ZrSHCl [R3m, #160], -1.2% axial strain in the [1-100] direction by r2SCAN+D3(BJ) (remark: without LO-TO splitting) -> highest Γ-point phonon frequency 1392 cm⁻¹
LaAl2Si2 [P-3m1, #164], biaxially strained by +2% in the (0001) plane by HISS (remark: without LO-TO splitting) -> highest Γ-point phonon frequency 363 cm⁻¹
B2 CoGa [Pm-3m], +2% uniaxial strain along [001] by DFT-HSE06 (remark: without LO-TO splitting) -> highest Γ-point phonon frequency 239 cm⁻¹
γ-TiAl [P4/mmm, #123] by DFT-PBEsol (remark: without LO-TO splitting) -> highest Γ-point phonon frequency 323 cm⁻¹
LaTi2CoIr [Cmcm] by MACE-MPA-0 (machine-learned potential) (remark: without LO-TO splitting) -> highest Γ-point phonon frequency 273 cm⁻¹
Al4N3P [P3m1], at 3 GPa by DFT-HSE06 (remark: without LO-TO splitting) -> highest Γ-point phonon frequency 809 cm⁻¹
ZnLa2VO6 [R-3, #148] by DFT-PBEsol (remark: without LO-TO splitting) -> highest Γ-point phonon frequency 706 cm⁻¹
double perovskite Ca3WO6, biaxially strained by +2.4% in the (100) plane by DFT-HSE06 (remark: without LO-TO splitting) -> highest Γ-point phonon frequency 810 cm⁻¹ [observed: unstrained Ca3WO6 (P21/c): highest zone-centre phonon = 811 cm⁻¹ (powder, Raman)]
AuAlTe2 [I-42d, #122] by DFT-r2SCAN (remark: without LO-TO splitting) -> highest Γ-point phonon frequency 310 cm⁻¹
pyrochlore Cd2Ta2O7 by r2SCAN+D3(BJ)-ATM (remark: without LO-TO splitting) -> highest Γ-point phonon frequency 926 cm⁻¹
Zr3SSe5 [P3m1, #156] by HSE06+D3(BJ) (remark: without LO-TO splitting) -> highest Γ-point phonon frequency 333 cm⁻¹
SnGe2Si7 [R3m, #160] by DFT-r2SCAN (remark: without LO-TO splitting) -> highest Γ-point phonon frequency 497 cm⁻¹